| compound | space group | method | V/N [A^3/atom] | observed |
|---|---|---|---|---|
| diamond cubic Si | Fd-3m | Tersoff (force field) | 20.0 | volume 20.02 Å³/atom (300 K, diffraction) |